DFT results

Compound & Symmetry & Case & Theory & Remark & Result & experiment \\
\hline
layered hexagonal (held flat) GaN with Sc on 33.3% of the cation sites, with the dopants filling adjacent basal planes in turn & - & stress-free, Ga32Sc16N48 cell & DFT (r2SCAN) & - & lattice constant a 3.491 Å; c-axis lattice parameter 4.461 Å & - \\
Sb/N co-substituted rutile TiO2 (2 Ti-site Sb and 2 O-site N per 8 f.u.) & - & stress-free orthorhombic cell (Imm2), most stable ordering examined, axes of the rutile prototype with a ≤ b & DFT-LDA & not checked against measurements & a 4.595 Å; length of lattice vector b 4.595 Å; c-axis lattice constant 2.994 Å; cell volume per formula unit 31.61 Å3; largest departure of a unit-cell angle from 90° 0.3 ° & - \\
Mg-Sn co-doped h-BN-like AlN (4.17% Mg, 4.17% Sn of cation sites), constrained to be planar & - & zero stress, one Al44Mg2Sn2N48 special quasirandom structure (SQS) & r²SCAN+rVV10 & not checked against measurements & lattice constant a 3.315 Å; c-axis lattice parameter 4.186 Å & - \\
sphalerite-type Al0.67Sc0.33N with In occupying 12.5% of the cation sublattice & - & zero stress, one Al26Sc16In6N48 special quasirandom structure (SQS) & DFT-LDA & not checked against measurements & lattice constant a 4.566 Å & - \\
cubic rocksalt (B1) ZnO with 8.33% cadmium substitution on the cation sublattice & - & zero stress, one Zn44Cd4O48 special quasirandom structure (SQS) & r²SCAN+rVV10 & not checked against measurements & lattice constant a 4.295 Å & - \\
wurtzite-type AlN with magnesium substituted on 8.33% and vanadium on 4.17% of the cation sites & - & zero stress, one Al42Mg4V2N48 special quasirandom structure (SQS) & DFT (PBEsol) & not checked against measurements & lattice constant a 3.138 Å; c-axis lattice parameter 4.997 Å & - \\
layered hexagonal (held flat) GaN with La on 8.33% of the cation sites & - & clamped to the wurtzite phase's (0001) plane at +3% biaxial strain, one quasi-random Ga44La4N48 cell & DFT (r2SCAN) & not checked against measurements & lattice constant a 3.354 Å; c-axis lattice parameter 4.957 Å & - \\
Ce-doped polar orthorhombic ZrO2 (Pca2₁) with Ce on 9.38% of cation sites & - & zero stress, one Zr29Ce3O64 special quasirandom structure (SQS) & r²SCAN+rVV10 & - & lattice constant a 5.297 Å; unit-cell dimension along the b axis 5.100 Å; c-axis lattice parameter 5.127 Å & - \\
TiNi2Cu & No. 59 & a < b setting & DFT (PBEsol) & - & a 4.1719 Å; length of lattice vector b 5.1103 Å; c-axis lattice parameter 4.3721 Å & a = 5.067, b = 4.216, c = 4.495 Å (on the paper's own axes) \\
Mg2Ni3P & No. 166 & - & DFT (r2SCAN) & - & lattice parameter a (hexagonal setting) 4.932 Å; c_hex 10.768 Å & - \\
Cr2B & I4/mcm & - & DFT (r2SCAN) & the lattice has imaginary phonons at 295 K in one or more functionals & a 5.108 Å; c-axis lattice parameter 4.243 Å & a = 5.18, c = 4.316 Å (CuAl2 type) \\
Pca2₁ ZrO2 with 3.12% Ba on cation sites, compensated by vacancies on 1.56% of O sites & - & (001) film, -2% epitaxial strain, one Zr31BaO63 SQS supercell & DFT (PBEsol) & not checked against measurements & lattice constant a 5.170 Å; unit-cell dimension along the b axis 4.951 Å; c-axis lattice parameter 5.168 Å & - \\
rock salt-type AlN:Ca,Ta (8.33% Ca, 4.17% Ta, relative to all cations) & - & zero stress, one Al42Ca4Ta2N48 special quasirandom structure (SQS) & DFT (PBEsol) & not checked against measurements & lattice constant a 4.145 Å & - \\
Al0.67Sc0.33N, layered hexagonal, buckling suppressed by constraint, Y dopant on 16.7% of cation sites & - & zero stress, one Al24Sc16Y8N48 special quasirandom structure (SQS) & DFT (PBEsol) & not checked against measurements & lattice constant a 3.539 Å; c-axis lattice parameter 4.457 Å & - \\
Pca2₁ HfO2 with 6.25% Er on cation sites, compensated by vacancies on 1.56% of O sites & - & (111) film, 0% epitaxial strain, one Hf30Er2O63 SQS supercell & DFT-LDA & not checked against measurements & lattice constant a 5.188 Å; unit-cell dimension along the b axis 4.992 Å; c-axis lattice parameter 5.031 Å & - \\
GaN, layered hexagonal, buckling suppressed by constraint, Sc dopant on 41.7% of cation sites & - & on a wurtzite-phase (0001) template at -1% epitaxial strain, single quasirandom Ga28Sc20N48 supercell & DFT (PBEsol) & not checked against measurements & lattice constant a 3.298 Å; c-axis lattice parameter 4.838 Å & - \\
wurtzite Al0.67Sc0.33N with Ga on 8.33% of the cation sites & - & (0001) film at 0% biaxial strain, one quasi-random Al28Sc16Ga4N48 cell & DFT (r2SCAN) & not checked against measurements & lattice constant a 3.268 Å; c-axis lattice parameter 5.038 Å & - \\
rock salt Al0.67Sc0.33N with Ga on 8.33% of the cation sites & - & stress-free, one quasi-random Al28Sc16Ga4N48 cell & r²SCAN+rVV10 & - & lattice constant a 4.226 Å & - \\
rock salt AlN with compensating vacancies on 2.08% of the cation sites and compensating vacancies on 2.08% of the N sites & - & relaxed lattice, Al47N47 simulation cell & DFT-LDA & - & lattice constant a 4.017 Å & - \\
wurtzite AlN with 4.17% Yb on the cation sublattice & - & zero stress, one Al46Yb2N48 special quasirandom structure (SQS) & DFT (r2SCAN) & not checked against measurements & lattice constant a 3.134 Å; c-axis lattice parameter 5.005 Å & - \\
B2 MgAu & Pm-3m & - & DFT (r2SCAN) & - & a 3.271 Å & a = 3.259 Å (CsCl type) \\
Li2CdPb & No. 225 & - & DFT (r2SCAN) & - & a 6.799 Å & a = 6.69 Å (diffraction) \\
rock salt Al0.67Sc0.33N with Gd on 4.17% of the cation sites & - & stress-free, one quasi-random Al30Sc16Gd2N48 cell & DFT-LDA & not checked against measurements & lattice constant a 4.225 Å & - \\
LaRhSn & P-62m & - & DFT (r2SCAN) & - & a 7.515 Å; c-axis lattice parameter 4.240 Å & a = 7.479, c = 4.217 Å (ZrNiAl type, X-ray powder diffraction) \\